Calculated properties

Task: estimate the SevenNet-l3i5 (machine-learned potential) result for hafnium diboride [Cmmm].
Answer: mean atomic volume 10.0 Å³ per atom
In the lab, HfB2 (P6/mmm) shows a volume of 9.90 Å³/atom (diffraction).

Task: estimate the MACE-MPA-0 (machine-learned potential) result for V2Nb2CN3 [Imm2].
Answer: mean atomic volume 10.1 Å³ per atom

Q: What does PET-OMat-S (machine-learned potential) give for AlGaScN3 [P3m1]?
A: The mean atomic volume is 9.9 Å³ per atom.

Task: estimate the GGA-PBE result for D023-Ga3Zr.
Answer: mean atomic volume 17.5 Å³ per atom

Task: estimate the GGA-PBEsol result for Sr2HfTiO6 [P4/mmm].
Answer: mean atomic volume 12.8 Å³ per atom

Q: What does r²SCAN give for Zn2BeS2Se [Imm2]?
A: The mean atomic volume is 18.7 Å³ per atom.

Task: estimate the GGA-PBE result for CoCu [R-3m].
Answer: mean atomic volume 11.5 Å³ per atom

Q: What does PBE+D3(BJ) give for VHf2S4Se2 [Cm]?
A: The mean atomic volume is 20.7 Å³ per atom.

Task: estimate the GGA-PBE result for Al2NiNb [I-4m2].
Answer: mean atomic volume 14.8 Å³ per atom

Task: estimate the GGA-PBEsol result for Al3Lu [P63/mmc].
Answer: mean atomic volume 18.1 Å³ per atom

Task: estimate the GGA-PBEsol result for Cu3Ni2 [R-3m].
Answer: mean atomic volume 10.9 Å³ per atom

Task: estimate the PET-OMAD-S+D3(BJ) (machine-learned potential) result for antimony selenide [Pnma].
Answer: mean atomic volume 24.6 Å³ per atom
Experiment gives it a volume of 27.09 Å³/atom (diffraction).

Task: estimate the SevenNet-l3i5 (machine-learned potential) result for MgZn2Se3 [P3m1].
Answer: mean atomic volume 24.8 Å³ per atom

Task: estimate the GGA-PBEsol result for NiPdGe2 [Pmc21].
Answer: mean atomic volume 14.5 Å³ per atom

Task: estimate the MS2 result for fcc rhodium.
Answer: mean atomic volume 13.7 Å³ per atom
As measured, Rh (Fm-3m) has a volume of 13.75 Å³/atom (diffraction).

Task: estimate the PET-OMat-S (machine-learned potential) result for PdCo2 [I4/mmm].
Answer: mean atomic volume 12.5 Å³ per atom